According to PBE0@PBE, a free-standing 2D crystal of beta-GaS in P63/mmc (2-layer slab) has a valence band maximum below the vacuum level of 6.8 eV. When GaS (P63/mmc) is measured, the ionisation energy is 6.5 eV (ultraviolet photoemission in ultrahigh vacuum).

According to r²SCAN, arsenic at the sulfur position (As_S) in Cr2ZnS4 in I41/amd (1 of 16 replaced) has a net spin magnetic moment per cell of 23 μ_B and a largest on-site spin moment of 2.783 μ_B.

At the HSE06+D3(BJ) level, 2H-ZnSe shows a computed energy gap of 2.3 eV. Measurements on it find a band gap of 2.8 eV (wurtzite).

According to HSE06@PBE, ordered Cd0.5Zn0.5Se(11-20) surface in R3m (6.2 Å thick film) has a valence band maximum below the vacuum level of 6.2 eV.

According to MS2, Hg3Cd3S3Te2Se in P31m (remark: doubtful: it includes the strain energy of another functional's geometry) has a ΔH_mix relative to CdHgSTe (P3m1) and CdHgSSe (P3m1) of -0.497 meV/atom.

At the PBE level, CdLa2Si(010) surface in Amm2 (6.8 Å thick film) shows a surface energy per unit area of 0.9 J/m^2.

According to LDA, oxygen at the nitrogen position (O_N) (site 1 of 8) in Ge2SiN4 in Pm (1 of 16 replaced) has an a of 8.041 Å, a unit cell dimension b of 3.005 Å, a unit cell dimension c of 7.914 Å, a mean dopant-site bond length (CN = 3) of 1.879 Å and a lattice volume change on a per-atom basis of 1.661 %.

At the PBE+D3(BJ) level, AlGa2As2Sb(100) surface in I-4m2 (4.2 Å thick film) (remark: doubtful: it includes the strain energy of another functional's geometry) shows a surface energy per unit area of 0.7 J/m^2.